[B3LYP] full-Heusler Ru₂VGe: calculated energy band gap = 0.33 eV
[B3LYP] CsTmCdTe3 (Cmcm) (remark: 4f levels left out): calculated energy band gap = 2.74 eV; vs expt.: band gap = 2.01 eV (orthorhombic)
[SCAN] RuIn₃ (#136): calculated energy band gap = 0.51 eV
[optB86b-vdW] Sm₂Mn₃Sb₄S₁₂ (#12) (remark: 4f levels left out): calculated energy band gap = 0.72 eV; vs expt.: optical gap = 1.5 eV
[r²SCAN0] KInS₂ (#15): calculated energy band gap = 4.25 eV
[LC-ωPBE] PbVO₃Cl (#62), structure from r2SCAN with the rVV10 vdW correction: calculated energy band gap = 8.26 eV; vs expt.: band gap = 2.25 eV (powder, diffuse reflectance)
[HSE06 hybrid DFT] OsGe₂ (osmium digermanide) (#12): calculated energy band gap = 0.25 eV
[G0W0 from HSE06] Fe₂B₂O₅ (iron(II) pyroborate) (#2), at the r2SCAN+U geometry: calculated energy band gap = 4.56 eV; vs expt.: band gap = 3.6 eV (absorption edge from diffuse reflectance)